Computed values

* tetragonal sodium borohydride (P42/nmc): BLYP lattice parameter a 4.436 Å, c-axis lattice parameter 5.937 Å [experimental value: a = 4.332 Å (low-temperature tetragonal, below 190 K, X-ray diffraction)]
* Ba2CuTeO6 (C2/m): r2SCAN+U lattice parameter a 10.282 Å, unit-cell edge length b 5.731 Å, c-axis lattice parameter 10.147 Å, beta 107.89 degrees
* D022 TaPd3: r2SCAN+rVV10 lattice parameter a 3.881 Å, c-axis lattice parameter 7.978 Å [experimental value: a = 3.88, c = 7.978 Å (D022)]
* anatase titanium dioxide (I41/amd): RPBE lattice parameter a 3.824 Å, c-axis lattice parameter 9.803 Å [experimental value: a = 3.776, c = 9.486 Å (anatase)]
* Ag5IO6 (silver orthoperiodate) (R-3c): GGA-PBE lattice parameter a 5.998 Å, c-axis lattice parameter 32.925 Å [experimental value: a = 5.937, c = 32.147 Å (diffraction)]
* pyrite-type RhSe2 (Pa-3): revTPSS lattice parameter a 6.013 Å [experimental value: a = 5.982 Å (diffraction)]
* BIBO (bismuth triborate): HSE lattice parameter a 6.914 Å, unit-cell edge length b 5.383 Å, c-axis lattice parameter 6.598 Å, beta 105.30 degrees [experimental value: a = 7.12, b = 4.995, c = 6.508 Å (four-circle X-ray diffraction, on the paper's own axes)]
* sphalerite zinc telluride: r2SCAN+rVV10 lattice parameter a 6.082 Å [experimental value: a = 6.102 Å (300 K)]